Calculated properties

crystal; space group; system; functional; calculated smallest valence-to-conduction band gap at the same k-point [eV]; expt.
BaCu2Se2; P-3m1, trigonal; on the lattice of SrCu2Se2; HISS+SOC; 2.374; BaCu2Se2 (Pnma): optical gap = 1.8 eV (roughly, at room temperature, by optical transmission and diffuse reflectance, on a polycrystal)
Be5Se2Te3; I-4m2, tetragonal; at 3 GPa; MGGAC; 2.792; -
Li2ZnSiTe4; I-42m; -; BLYP+D3(BJ)-ATM; 1.163; -
monoclinic hafnium oxide; P21/c, monoclinic; +1.12% shear strain between [001] and [010]; GW (G0W0@r2SCAN); 5.912; unstrained HfO2 (monoclinic, P21/c): smallest direct gap = 5.61 eV (powder, 300 K, diffuse reflectance)